Calculations on tetragonal Ni2AuIn2 (P4/mbm, #127) with DFT-r2SCAN yield a near-Fermi-level density of states (DOS, window half-width ≈ 0.2 eV) of 0.510 states/eV per atom. Calculations on tetragonal LaNiGe3 (I4mm, #107) with DFT-HSE06 yield a near-Fermi-level density of states (DOS, window half-width ≈ 0.2 eV) of 0.193 states/eV per atom. Experiment gives HoCu2Si2 (I4/mmm) an ordered moment of 8.22 μB (for Ho, 4.2 K, neutron powder diffraction). Calculations on tetragonal HoCu2Si2 (I4/mmm, #139) with HISS yield a near-Fermi-level density of states (DOS, window half-width ≈ 0.2 eV) of 0.166 states/eV per atom, a near-EF spin polarization of 2.34 % and a highest spin moment of any atom of 4.033 μ_B. Calculations on the (10-10) face of hexagonal Sc3RuCo2Sn3 (P-62m, #189) (6.4 Å film) with DFT-PBEsol yield a near-Fermi-level density of states (DOS, window half-width ≈ 0.2 eV) of 0.939 states/eV per atom and a highest spin moment of any atom of 0.000 μ_B. Calculations on the (101) face of tetragonal Ca5Ag4Zn (P4/mmm, #123) (7.2 Å film) with HSEsol yield a near-Fermi-level density of states (DOS, window half-width ≈ 0.2 eV) of 0.469 states/eV per atom. Calculations on a (100) thin film of Ti2Pt (about 8 Å thick, with Rh for the outermost Pt) with DFT-PBEsol yield a near-Fermi-level density of states (DOS, window half-width ≈ 0.2 eV) of 1.242 states/eV per atom. Calculations on the (111) face of cubic Zr2Ir6B (Fm-3m, #225) (18.6 Å film) with HSEsol yield a near-Fermi-level density of states (DOS, window half-width ≈ 0.2 eV) of 0.292 states/eV per atom. With DFT (LDA), we obtain for a (100) thin film of ordered Hf0.5Zr0.5TaSi (about 8 Å thick, with Mo for the outermost Ta) a near-Fermi-level density of states (DOS, window half-width ≈ 0.2 eV) of 1.097 states/eV per atom, a near-EF spin polarization of -0.28 % and a highest spin moment of any atom of 0.048 μ_B. With DFT-r2SCAN, we obtain for the (101) face of tetragonal WNi3Zn2 (P4/mmm, #123) (7.7 Å film) a near-Fermi-level density of states (DOS, window half-width ≈ 0.2 eV) of 0.586 states/eV per atom. Calculations on a (010) film of TaMoSi (about 12 Å thick ({100} on the underlying tetragonal axes), with Nb for the outermost Ta) with vdW-DF2 yield a near-Fermi-level density of states (DOS, window half-width ≈ 0.2 eV) of 0.863 states/eV per atom. With rev-vdW-DF2, we obtain for orthorhombic OsOF3 (Cmcm, #63) (remark: doubtful) a near-Fermi-level density of states (DOS, window half-width ≈ 0.2 eV) of 0.151 states/eV per atom. With DFT-r2SCAN, we obtain for the (10-10) face of hexagonal CrIr2 (P-62m, #189) (6.2 Å film) a near-Fermi-level density of states (DOS, window half-width ≈ 0.2 eV) of 0.978 states/eV per atom, a near-EF spin polarization of 39.83 % and a highest spin moment of any atom of 3.168 μ_B. With DFT-PBEsol, we obtain for tetragonal ZrPd2Zn2 (P4/mbm, #127) (remark: doubtful) a near-Fermi-level density of states (DOS, window half-width ≈ 0.2 eV) of 0.642 states/eV per atom. With DFT-PBEsol, we obtain for the (10-11) face of trigonal Cu2SnP2 (P-3m1, #164) (8.8 Å film) a near-Fermi-level density of states (DOS, window half-width ≈ 0.2 eV) of 0.439 states/eV per atom. With HISS, we obtain for the (110) face of tetragonal Ni3CuAl2 (P4/mmm, #123) (8.2 Å film) a near-Fermi-level density of states (DOS, window half-width ≈ 0.2 eV) of 0.364 states/eV per atom. Calculations on the (11-20) face of hexagonal IrCo (P-6m2, #187) (6.6 Å film) with DFT-r2SCAN yield a near-Fermi-level density of states (DOS, window half-width ≈ 0.2 eV) of 0.889 states/eV per atom, a near-EF spin polarization of -27.24 % and a highest spin moment of any atom of 2.240 μ_B. Calculations on NiAs-type IrSb with DFT-PBEsol yield a near-Fermi-level density of states (DOS, window half-width ≈ 0.2 eV) of 0.477 states/eV per atom and an average Fermi velocity of 7.464 10⁵ m/s. With DFT (LDA), we obtain for the (010) surface of Cu5Sb (C2/m) (7.5 Å film) (remark: doubtful) a near-Fermi-level density of states (DOS, window half-width ≈ 0.2 eV) of 0.214 states/eV per atom. With DFT-r2SCAN, we obtain for the (110) face of cubic TiAuCuIn (F-43m, #216) (9.0 Å film) a near-Fermi-level density of states (DOS, window half-width ≈ 0.2 eV) of 0.587 states/eV per atom. Calculations on the (100) face of tetragonal CaMg2Cu2 (I4/mmm, #139) (6.2 Å film) with DFT-HSE06 yield a near-Fermi-level density of states (DOS, window half-width ≈ 0.2 eV) of 0.403 states/eV per atom. Calculations on the (0001) face of trigonal MnPt2Ni9 (P-3m1, #164) (12.4 Å film) with DFT-PBEsol yield a near-Fermi-level density of states (DOS, window half-width ≈ 0.2 eV) of 1.388 states/eV per atom, a near-EF spin polarization of -56.62 % and a highest spin moment of any atom of 3.391 μ_B. Calculations on the (110) face of monoclinic Ta5Cu (C2/m, #12) (12.8 Å film) with DFT-PBEsol yield a near-Fermi-level density of states (DOS, window half-width ≈ 0.2 eV) of 0.931 states/eV per atom. With DFT-r2SCAN, we obtain for the (100) face of monoclinic Pd4Cu3In2 (C2/m, #12) (8.0 Å film) a near-Fermi-level density of states (DOS, window half-width ≈ 0.2 eV) of 0.431 states/eV per atom. With DFT-PBEsol, we obtain for Ta3Nb4Rh (P4/mmm) a near-Fermi-level density of states (DOS, window half-width ≈ 0.2 eV) of 0.950 states/eV per atom, an isotropic shear modulus μ (Hill approximation) of 50.30 GPa, a VRH-averaged elastic modulus E of 139.6 GPa, a C11 of 270.8 GPa, a C12 of 186.6 GPa and a C13 of 163.5 GPa. Calculations on the (100) face of tetragonal FePtCu2 (I-4m2, #119) (3.7 Å film) with DFT-r2SCAN yield a near-Fermi-level density of states (DOS, window half-width ≈ 0.2 eV) of 0.616 states/eV per atom and a highest spin moment of any atom of 3.445 μ_B. Calculations on the (110) face of tetragonal Ti3RhZn2 (P4mm, #99) (4.4 Å film) with DFT-PBEsol yield a near-Fermi-level density of states (DOS, window half-width ≈ 0.2 eV) of 1.226 states/eV per atom. Calculations on the (100) surface of TaRh2Al (I4/mmm) (10.1 Å film) with r2SCAN+rVV10 yield a near-Fermi-level density of states (DOS, window half-width ≈ 0.2 eV) of 0.607 states/eV per atom. With DFT-r2SCAN, we obtain for the (11-20) surface of DyCd2 (P6/mmm) (4.9 Å film) (remark: doubtful) a near-Fermi-level density of states (DOS, window half-width ≈ 0.2 eV) of 1.477 states/eV per atom. With DFT (LDA), we obtain for the (100) face of monoclinic ordered Zr0.5Ti0.5Ge0.5Si1.5 (C2, #5) (6.5 Å film) a near-Fermi-level density of states (DOS, window half-width ≈ 0.2 eV) of 0.610 states/eV per atom. Calculations on the (001) face of tetragonal YCu4P2 (P42/mnm, #136) (5.6 Å film) with DFT-PBEsol yield a near-Fermi-level density of states (DOS, window half-width ≈ 0.2 eV) of 0.342 states/eV per atom. With DFT-HSE06, we obtain for the (100) face of monoclinic AgAl (C2/m, #12) (8.2 Å film) (remark: doubtful) a near-Fermi-level density of states (DOS, window half-width ≈ 0.2 eV) of 0.263 states/eV per atom. With DFT-r2SCAN, we obtain for the (101) face of tetragonal Sc5Ag4Zn (P4/mmm, #123) (6.6 Å film) (remark: doubtful) a near-Fermi-level density of states (DOS, window half-width ≈ 0.2 eV) of 0.785 states/eV per atom.